Computed values

DFT (PBEsol) run on La2ScAlO6 (C2/m) finished: theoretical electronic band gap = 3.90 eV
DFT (PBEsol) run on PtSi (Pm-3m) finished: bulk modulus = 209 GPa
MACE-MPA-0 (machine-learned potential) run on LaBa2TaO6 (C2/m) finished: atomic volume = 16.6 Å3/atom
PBE+D3(BJ) run on 1T-HfS2 (P-3m1), +2.4% biaxial strain in the (0001) plane (remark: without LO-TO splitting) finished: highest optical phonon frequency at Γ = 320 cm^-1 [experiment: unstrained HfS2 (P-3m1): highest zone-centre phonon 338 cm⁻¹ (Raman at room temperature)]
PET-OMat-S (machine-learned potential) run on ordered Sn0.1Si0.4Ge0.5 (R3m) finished: polycrystalline shear modulus in the Voigt-Reuss-Hill approximation = 43.67 GPa, VRH-averaged elastic modulus E = 106.7 GPa, elastic constant C11 = 126.1 GPa, elastic constant C12 = 33.36 GPa, elastic constant C13 = 28.68 GPa, elastic constant C33 = 141.7 GPa
Stillinger-Weber (force field) run on ordered HgS0.6Se0.4 (R3m) finished: bulk modulus = 61 GPa
BLYP run on CrHI (P6_3/mmc) finished: near-Fermi-level density of states (DOS, window half-width ≈ 0.2 eV) = 0.266 states/eV per atom, spin polarization near the Fermi level = 100 %, maximum atom-resolved spin moment = 3.704 Bohr magnetons
DFT (r2SCAN) run on NbTe4 (P4/mcc) finished: atomic volume = 30.1 Å3/atom [experiment: volume 27.67 Å³/atom (diffraction)]
SevenNet-0 (machine-learned potential) run on Co3Fe (C2/m) finished: formation energy per atom = -0.03 eV atom⁻¹
PW91 run on hexagonal La2O3 (P-3m1) finished: atomic volume = 16.6 Å3/atom [experiment: La2O3 (Ia-3): volume 18.62 Å³/atom (diffraction)]
DFT (r2SCAN) run on α-NiS (P63/mmc) finished: near-Fermi-level density of states (DOS, window half-width ≈ 0.2 eV) = 0.640 states/eV per atom, average electron speed at the Fermi level = 3.402 10⁵ m/s
DFT (PBE) run on SnCdO2, atomically thin sheet (remark: doubtful) finished: E_vac − E_VBM = 5.12 eV
MACE-MPA-0 (machine-learned potential) run on NbTiCSi (P4/mmm) finished: atomic volume = 13.5 Å3/atom
DFT (PBE) run on Mg6CoNi2 (P2), (001) in-plane biaxial strain of +2%, no out-of-plane cell relaxation finished: near-Fermi-level density of states (DOS, window half-width ≈ 0.4 eV) = 0.664 states/eV per atom, spin polarization near the Fermi level = -28.20 %, maximum atom-resolved spin moment = 1.049 Bohr magnetons
GW (G0W0@PBE) run on BiSbTe3 (R3m) (remark: doubtful: the k-mesh, or the interpolation on it, may be too coarse) finished: theoretical minimum direct energy gap = 0.275 eV
mBJ run on ordered Sn0.5Si0.5O2 (F-43m) (remark: doubtful) finished: hole effective mass (harmonic mean over directions) = 3.323 m_e
DFT (PBE) run on ordered In0.5Ga0.5Sb (P3m1), under biaxial strain of +1% in the (0001) plane finished: total energy per atom referenced to zero strain = 1.856 meV atom⁻¹, average in-plane stress (tensile positive) = 0.872 GPa
DFT (r2SCAN) run on Sn2SiGe7C10 (C2), +0.75% [100]/[001] shear strain finished: theoretical electronic band gap = 1.66 eV
SevenNet-l3i5 (machine-learned potential) run on MgZn2O3 (I-4m2), +1.2% biaxial strain in the (001) plane finished: total energy per atom referenced to zero strain = 1.045 meV atom⁻¹, average in-plane stress (tensile positive) = 1.114 GPa
PET-OMat-S (machine-learned potential) run on Na2Zn2CSe (P4mm), uniaxially strained by +3% along [110], zero transverse strain finished: total energy per atom referenced to zero strain = 4.190 meV atom⁻¹, uniaxial stress (+ tensile, − compressive) = 2.419 GPa
TPSS run on MnRuPt2Ni4 (Pmm2) finished: near-Fermi-level density of states (DOS, window half-width ≈ 0.2 eV) = 1.065 states/eV per atom, spin polarization near the Fermi level = -10.45 %, maximum atom-resolved spin moment = 3.645 Bohr magnetons
DFT-LDA run on BiO2 (P4_2/mnm), uniaxially strained by +3.6% along [001], zero transverse strain finished: theoretical electronic band gap = 0.00 eV [experiment: unstrained BiO2 (C2/c): band gap 2.0 eV (powder)]
PET-OMAD-S (machine-learned potential) run on HfZr2N3 (P-3m1) finished: atomic volume = 11.6 Å3/atom
DFT (PBE) run on CdZnSn2O6 (R3), +1.2% [0001]/[11-20] shear strain finished: electron effective mass m* = 0.16 m_e